DFT results

crystal  symmetry  system  method  remark  result  experiment
Al2Rh4MnCr  P4/mmm, #123  -  DFT (r2SCAN)  without LO-TO splitting  highest-frequency Γ mode without LO–TO splitting 353 1/cm  -
Al3In2N3P2  R3m, #160  -3% uniaxial strain along [0001]  DFT (PBEsol)  -  electronic DOS in a window of about ±0.2 eV centered on the Fermi energy 0.076 states/eV per atom; strain energy 10.01 meV/atom; uniaxial stress (tension positive) -6.656 GPa  -
Pd2Bi  Cmc21  -  DFT (r2SCAN)  -  ΔE_f -0.23 eV/atom  -
L10 CuAu  -  -3% biaxial strain in the (100) plane  MACE-MPA-0 (machine-learned potential)  -  average volume per atom 15.0 Å3/atom  unstrained CuAu (P4/mmm): volume = 14.39 Å³/atom (diffraction)
BiAlCa2O6  I4/m, #87  -  OFR2  -  ΔE_f -2.32 eV/atom  -
Ru7Pt  Fmm2  -  LAK  -  theoretical band gap E_g 0.00 eV  -
AuSbTe2  Amm2  -  mBEEF  -  average volume per atom 25.9 Å3/atom  -
Ag2Mn3Ir  Pm, #6  -3% biaxial strain in the (001) plane  DFT (PBEsol)  -  average volume per atom 14.3 Å3/atom  -